PuRu3C (Pm-3m): calculated and measured properties

### Lattice constant a
| source | value | notes |
|---|---|---|
| lab | 4.136 Å | polycrystal, X-ray diffraction |
| GGA-PBEsol | 4.107 Å | calculated |